Simulation summary

We ran HSE06@PBE on In3GaP4 [Amm2] (+2.25% biaxial strain in the (001) plane, other dimensions held) and found that its calculated smallest valence-to-conduction band gap at the same k-point is 0.988 eV. Experimentally, In0.75Ga0.25P (P63mc) has a band gap of 1.6 eV (nanostructure, 10 K, photoluminescence assigned to band-to-band emission).

We ran r2SCAN meta-GGA on Pb<sub>5</sub>Se<sub>4</sub>Te [R3m, rhombohedral] and found that its calculated smallest valence-to-conduction band gap at the same k-point is 1.396 eV.

We ran DFT (PBEsol) on BaMoO<sub>4</sub> [I4<sub>1</sub>/a, tetragonal] (at 16 GPa) and found that its calculated smallest valence-to-conduction band gap at the same k-point is 3.902 eV. Experiment gives BaMoO4 (scheelite, I41/a) at ambient pressure an optical gap of 4.47 eV (powder, ball-milled 30 min at 850 rpm, crystallite size 27 nm, UV-Vis absorption).

When C<sub>32</sub>H<sub>30</sub>O<sub>8</sub>S<sub>2</sub> [P-1, triclinic] (at 1.5 GPa) is calculated with r2SCAN+D3(BJ) (remark: doubtful: the cell isn't fully relaxed), the calculated smallest valence-to-conduction band gap at the same k-point is 0.780 eV.

When SbPOCl<sub>8</sub> [Pnma, orthorhombic] (at 1 GPa) is calculated with HSE06+D3(BJ), the calculated smallest valence-to-conduction band gap at the same k-point is 3.375 eV.

We ran HSE06 hybrid DFT on In2Ge2O7 [C2/m] (at 9 GPa) and found that its calculated smallest valence-to-conduction band gap at the same k-point is 4.355 eV and its directionally averaged hole effective mass (harmonic mean) is 1.732 m₀. Experimentally, In2Ge2O7 (C2/m) at ambient pressure has a band gap of 4.43 eV.

When Cu<sub>2</sub>CdSnSeTe<sub>3</sub> [Cm, monoclinic] (-3% uniaxial strain along [100], other dimensions held) is calculated with HSE06 hybrid DFT, the calculated smallest valence-to-conduction band gap at the same k-point is 0.614 eV.

We ran PBE0-1/3 on Li12As2BiP [Imm2] (-3.6% uniaxial strain along [010]) and found that its calculated smallest valence-to-conduction band gap at the same k-point is 3.059 eV.

We ran DFT (PBEsol) on BaTi<sub>2</sub>SnO<sub>6</sub> [P4/mmm, tetragonal] and found that its calculated smallest valence-to-conduction band gap at the same k-point is 1.501 eV.

When In<sub>2</sub>Al<sub>2</sub>BP<sub>5</sub> [Cm, monoclinic] (+2.4% biaxial strain in the (010) plane, other dimensions held) is calculated with HSE06 hybrid DFT, the calculated smallest valence-to-conduction band gap at the same k-point is 1.608 eV, the total energy per atom referenced to zero strain is 15.74 meV/atom and the mean in-plane normal stress in the tension-positive convention is 4.994 GPa.

When Y<sub>3</sub>Sc<sub>2</sub>InN<sub>6</sub> [Pmm2, orthorhombic] is calculated with DFT (PBEsol), the calculated smallest valence-to-conduction band gap at the same k-point is 0.443 eV.

We ran HSE06 hybrid DFT on NiPt<sub>3</sub>S<sub>4</sub> [Fmmm, orthorhombic] and found that its calculated smallest valence-to-conduction band gap at the same k-point is 1.235 eV.

When PbMgSe<sub>2</sub> [Amm2, orthorhombic] (on the lattice of PbCdSe2) is calculated with evGW0@r2SCAN, the calculated smallest valence-to-conduction band gap at the same k-point is 1.710 eV.

We ran DFT-LDA on n-decane (C<sub>10</sub>H<sub>22</sub>) (at 0.5 GPa) and found that its calculated smallest valence-to-conduction band gap at the same k-point is 6.344 eV.

We ran DFT-LDA on orthorhombic SiSe<sub>2</sub> (-3% biaxial strain in the (001) plane) (remark: doubtful: it relaxed to a cell whose proportions differ from the given one's by over 8%) and found that its calculated smallest valence-to-conduction band gap at the same k-point is 1.393 eV.

When Sb<sub>3</sub>AuO<sub>6</sub> [P2/m, monoclinic] is calculated with HSEsol, the calculated smallest valence-to-conduction band gap at the same k-point is 1.720 eV.